crystal & symmetry & case & method & remark & calculated energy band gap [eV] & measured \\
\hline
Li$_8$HfO$_6$ & R-3 & -0.8% biaxial strain in the (0001) plane & AM05 & - & 5.46 & - \\
HgZnSeTe & P3m1 & - & HSE06 hybrid DFT & - & 0.00 & - \\
purple plague (AuAl2) & Fm-3m & -0.8% uniaxial strain along [001] & PBE+D3(BJ) & - & 0.00 & unstrained AuAl2 (Fm-3m): band gap 0 eV (a metal, no gap) \\
ordered GaTe$_{0.25}$Se$_{0.5}$S$_{0.25}$ & P3m1 & -1.5% biaxial strain in the (0001) plane & r2SCAN+D4 & - & 0.89 & - \\
In$_2$GaAl$_3$P$_6$ & Cm & on the lattice of In2GaAl3As6 & DFT-LDA & - & 1.14 & - \\
ordered Mg$_{0.5}$Zn$_{0.5}$O & R-3m & +1.5% uniaxial strain along [11-20] & PBE0 & - & 4.76 & Mg0.5Zn0.5O (alloy): band gap 4.5 eV (film) \\
14H-silicon carbide & - & - & HSE06@PBE & - & 2.74 & SiC (phase not stated): band gap 3.0 eV (300 K, hexagonal polytype, c = 15.117 A) \\
WReS$_4$ & P-6m2 & at 4.5 GPa & LDA (VWN) & - & 0.00 & - \\
rutile TiO2 & P42/mnm & +1% biaxial strain in the (001) plane & HSE06 hybrid DFT & - & 3.39 & unstrained TiO2 (rutile, P42/mnm): band gap 3.05 eV (298 K) \\
CsCl-type rubidium bromide & - & +2.25% uniaxial strain along [110], other dimensions held & GW (G0W0@PBE) & - & 6.38 & unstrained RbBr (Fm-3m): band gap 7.2 eV \\
wurtzite aluminum nitride & P6$_3$mc & -2.4% biaxial strain in the (0001) plane & mBJ & - & 5.87 & unstrained AlN (P63mc): band gap 6.28 eV \\
ordered Hf$_{0.75}$Zr$_{0.25}$O$_2$ & P-42m & -1.2% biaxial strain in the (001) plane & r2SCAN meta-GGA & - & 5.07 & - \\
ScCu$_2$InO$_4$ & C2/m & +3% biaxial strain in the (010) plane, other dimensions held & PBEsol+U & - & 0.97 & - \\
Hf$_3$W$_3$Ga$_2$ & R32 & +1.5% biaxial strain in the (0001) plane, other dimensions held & LAK & - & 0.00 & - \\
zinc-blende ZnS & F-43m & - & GW (G0W0@LDA) & - & 3.39 & band gap 3.6 eV (sphalerite) \\
ZrTa$_3$Si$_4$ & Pmm2 & at 1.5 GPa & DFT (PBEsol) & - & 0.00 & - \\
ZrO2 & P42/nmc & - & rev-vdW-DF2 & - & 4.00 & band gap 5.8 eV (tetragonal) \\
zinc(II) selenide & P6$_3$mc & on the lattice of ZnS & DFT (PBE) & - & 1.81 & unstrained ZnSe (phase not stated): band gap 2.8 eV (77 K) \\
GeSiO4 & P21 & on the lattice of SnSiO4 & PBE0 & - & 6.74 & - \\
cubic diamond (carbon) & - & +1.5% biaxial strain in the (111) plane, other dimensions held & non-SCC DFTB (tight binding) & - & 7.36 & unstrained C (diamond, Fd-3m): band gap 5.47 eV (300 K) \\
PbSnTe$_2$ & R-3m & - & PBE+SOC & doubtful: the gap is so narrow that the bands may be crossed or inverted & 0.13 & - \\
InNbC$_2$ & P6$_3$mc & - & PBE0 & - & 1.70 & - \\
Sr2RuSnO6 & C2/m, No. 12 & - & r2SCAN meta-GGA & - & 0.00 & - \\
TaV$_3$C$_4$ & Cmmm & - & DFT (PBE) & - & 0.00 & - \\
monoclinic BaBiO3 & C2/m & - & r2SCAN meta-GGA & doubtful: so small a gap may close between the k-points & 0.07 & - \\
cubic lanthanum aluminum oxide & Pm-3m & +3.38% shear strain between [001] and [110] & GW (G0W0@PBEsol) & - & 4.80 & unstrained LaAlO3 (phase not stated): band gap 5.8 eV \\
Cu$_2$Co$_3$Ni$_3$ & R-3m & at 10 GPa & DFT (PBEsol) & - & 0.00 & - \\
VNbCB & R3m & - & DFT (PBE) & - & 0.00 & - \\
Sn$_5$MgO$_6$ & P4mm & +0.75% biaxial strain in the (001) plane & HSE06@PBE & - & 1.04 & - \\
CaLaAlO$_4$ & I4mm & - & HSE06@PBE & - & 4.95 & - \\
Li3CaMnN3 & R-3 & - & HSE06 hybrid DFT & - & 2.71 & band gap 1.19 eV (powder, diffuse reflectance) \\
TiSiO4 & I-4 & - & PBE0 & - & 6.62 & - \\